| Formula | Space group | Case | observed | Functional | Remark | Theoretical E_gap [eV] |
|---|---|---|---|---|---|---|
| CsKH2O2 | P1, triclinic | - | - | DD-r2SCANH | - | 7.29 |
| Rb2CsNbO4 | I-42m, tetragonal | - | - | HSE06 | - | 4.95 |
| rock-salt CaSe | Fm-3m | - | band gap 3.85 eV | HSE06 | - | 3.03 |
| zinc blende CdS | - | -2% [110] uniaxial strain | unstrained CdS (sphalerite, F-43m): band gap 2.42 eV (298 K) | HSE06 | - | 1.84 |
| Sr2MgTeO6 | C2/m, monoclinic | - | - | LDA | - | 2.78 |
| Al2C | P63/mmc | - | - | HSE06 | - | 0.40 |
| L12 Ag3In | - | +1.12% [001]/[110] shear strain | - | HISS | - | 0.00 |
| LuSc3C2Cl4 | Pm, monoclinic | - | - | rVV10 | doubtful: it relaxed to a cell whose proportions differ from the given one's by over 8% | 0.83 |
| RbVI3 | P6_3/mmc, hexagonal | constrained to the CsVI3 lattice | - | HSE06 | - | 3.38 |
| Sn3S5Se | R3, rhombohedral | - | - | r2SCAN+SOC | - | 1.55 |
| AgBiO2 | R-3m, rhombohedral | - | - | HSE06 | - | 1.87 |
| Li2ScTlS2Se2 | P1, triclinic | -0.75% [010] uniaxial strain | - | HSE06 | - | 2.53 |
| SrPb3Se4 | Cmmm | - | - | DD-RSH-CAM+SOC | - | 0.43 |
| Al5P2AsSb2 | R3m, rhombohedral | - | - | r²SCAN | - | 0.79 |
| AlIn3P2AsSb | P1, triclinic | +2% [010] uniaxial strain | - | HSE06 | - | 1.12 |
| TiNb4 | Fmmm, orthorhombic | - | - | r²SCAN | - | 0.00 |
| Hf2RhAu3 | P4mm, tetragonal | +1% [110] uniaxial strain | - | TM | - | 0.00 |
| LaCu2Si | R-3m, rhombohedral | - | - | PBEsol | - | 0.00 |
| Ag3SbSe3 | R3c, rhombohedral | constrained to the Ag3SbS3 lattice | - | GW (G0W0 from r2SCAN) | - | 0.82 |
| MgZnSe2 | Pna21 | - | - | HSE06 | - | 3.03 |
| Nb3Rh | Fm-3m, cubic | - | Nb3Rh (Pm-3n): band gap 0 eV (a metal, no gap) | MS0 | - | 0.00 |
| Cd3Hg2Zn3S8 | P3m1, trigonal | (0001)-plane biaxial strain: -3% | - | WC | - | 0.41 |
| Cd3SeTe2 | I-4m2, tetragonal | - | - | PBE0 | - | 1.95 |
| Ti4CoNi7 | P2/m, monoclinic | - | - | TM | - | 0.00 |